Simulation summary

## Y2Mo4Ga3C3 (C2/c)
DFT-r2SCAN results
cell volume per atom: 14.8 Å^3/atom

## Mg3Rh3Sn (R-3m)
DFT-r2SCAN results
cell volume per atom: 17.0 Å^3/atom

## F8 K1 Na2 Rh1 (P2/m)
DFT-r2SCAN results
cell volume per atom: 14.7 Å^3/atom

## C8H6CrO4 (P-1)
r2SCAN+rVV10 results
cell volume per atom: 10.9 Å^3/atom
experiment: volume 11.65 Å³/atom (137 K, diffraction)

## Fe3 Ni12 Pt1 (P4/mmm)
DFT-r2SCAN results
cell volume per atom: 11.1 Å^3/atom

## Ti6IrAl (Amm2)
DFT-r2SCAN results
cell volume per atom: 16.3 Å^3/atom

## Fe1 Ir1 Si2 Y1 (I-4m2)
DFT-r2SCAN results
cell volume per atom: 15.8 Å^3/atom

## B6 Ti2 V3 (Cmmm)
DFT-r2SCAN results
cell volume per atom: 9.2 Å^3/atom

## Pt4 Si3 Sn1 Y2 (P-4m2)
DFT-r2SCAN results
cell volume per atom: 18.2 Å^3/atom

## Fe1 Mo1 Sc1 (Imma)
DFT-r2SCAN results
cell volume per atom: 16.4 Å^3/atom

## potassium lutetium double phosphate (K3Lu(PO4)2) (P-3)
DFT-r2SCAN results
cell volume per atom: 14.7 Å^3/atom
experiment: volume 14.68 Å³/atom (diffraction)

## Cl7 Mn2 Tl3 (I4/mmm)
r2SCAN+U+rVV10 results
cell volume per atom: 26.5 Å^3/atom

## Co3 Ir1 Zr2 (R-3m)
DFT-r2SCAN results
cell volume per atom: 14.9 Å^3/atom

## Pd1 Sc2 Si3 (P6/mmm)
DFT-r2SCAN results
cell volume per atom: 17.2 Å^3/atom

## Ni2 Pt1 Rh6 (C2/m)
DFT-r2SCAN results
cell volume per atom: 13.3 Å^3/atom

## K1 O9 S2 V1 (P212121)
DFT-r2SCAN results
cell volume per atom: 13.7 Å^3/atom
experiment: volume 13.48 Å³/atom (diffraction)

## La2CdSi2 (P4/mbm)
DFT-r2SCAN results
cell volume per atom: 25.4 Å^3/atom

## Mn2 Rh1 Ti3 (P4/mmm)
DFT-r2SCAN results
cell volume per atom: 13.7 Å^3/atom

## TaNbS4 (P-6m2)
r2SCAN+rVV10 results
cell volume per atom: 19.8 Å^3/atom

## Fe6 Ir1 Rh1 (P4/mmm)
DFT-r2SCAN results
cell volume per atom: 12.7 Å^3/atom

## Ba1 Cu2 In5 (Immm)
DFT-r2SCAN results
cell volume per atom: 23.7 Å^3/atom

## InSnS3 (P-31m)
r2SCAN+rVV10 results
cell volume per atom: 24.6 Å^3/atom

## Cs1 Er1 Hg1 S3 (Cmcm)
r2SCAN+rVV10 results
cell volume per atom: 27.6 Å^3/atom

## Hf2 Pd1 Zn2 (P4/mbm)
DFT-r2SCAN results
cell volume per atom: 17.1 Å^3/atom